HISS run on TiIrGe (space group P-6m2) finished: lowest optical phonon frequency at Γ (imaginary shown as negative) = 119.7 cm-1
PBEsol+SOC run on LaCrO4 (space group I41/a), spins ferromagnetic finished: average DOS within approximately ±0.4 eV of the Fermi level = 0.393 states/eV per atom, largest atomic spin magnetic moment = 0.903 Bohr magnetons, maximum absolute site-resolved orbital moment m_orb = 0.009 Bohr magnetons
LDA+U run on elpasolite CrKCs2F6 finished: mean atomic volume = 17 Å³/atom [measured: volume = 18.25 Å³/atom (diffraction)]
r²SCAN run on Ru2VTi3Si4 (space group #38), +1.5% uniaxial deformation along [010] finished: lattice parameter a = 3.807 Å, unit-cell edge length b = 8.870 Å, cell length c = 8.551 Å, theoretical density = 5.854 g/cm^3, mean nearest-neighbour (NN) spacing = 2.448 Å, shortest V nearest-neighbour distance = 2.505 Å
r²SCAN run on BaCuTeO6 (space group P-31m) finished: mean atomic volume = 15 Å³/atom
PBEsol run on Mg3P2O8 (space group #64) finished: formation energy = -2.7 eV per atom [measured: Mg3P2O8 (P21/c): formation enthalpy = -3780.7 kJ/mol (298 K)]
PBEsol run on Al2InAs3 (space group #8), Imm2-ordered finished: threshold energy for strong absorption (10 per micrometer) = 2.210 eV, reflectance at 589 nm = 37.94 %, 589 nm refractive index = 4.181, imaginary refractive index (589 nm) = 0.326, 193 nm refractive index = 1.030, imaginary refractive index (193 nm) = 2.490
r2SCAN+D3(BJ) run on Te2Se (space group #160), +1.2% equibiaxial strain in (0001) finished: mean atomic volume = 31 Å³/atom
MS1 run on ScSb (space group P63/mmc), started as NiAs type finished: average DOS within approximately ±0.2 eV of the Fermi level = 0.189 states/eV per atom, average Fermi velocity = 5.205 10⁵ m/s, energy difference ΔE vs. the rock salt (B1) structure = -2.62 meV per atom
HSE06+D3 run on hexagonal In2ZnS4 (space group #164) finished: lattice parameter a = 3.889 Å, cell length c = 25.07 Å, theoretical density = 4.280 g/cm^3, mean nearest-neighbour (NN) spacing = 2.416 Å [measured: a = 3.85, c = 24.68 Å (structure determination); In2ZnS4 ((III)a layered polytype, R3m): density = 4.42 g/cm³]
HSE06 run on ordered Sr0.25Ca0.75Cu (space group #156), +1% uniaxial deformation along [1-100] finished: average DOS within approximately ±0.2 eV of the Fermi level = 0.435 states/eV per atom
HSE06 run on Al5N3PAs (space group #160) finished: average DOS within approximately ±0.2 eV of the Fermi level = 0.067 states/eV per atom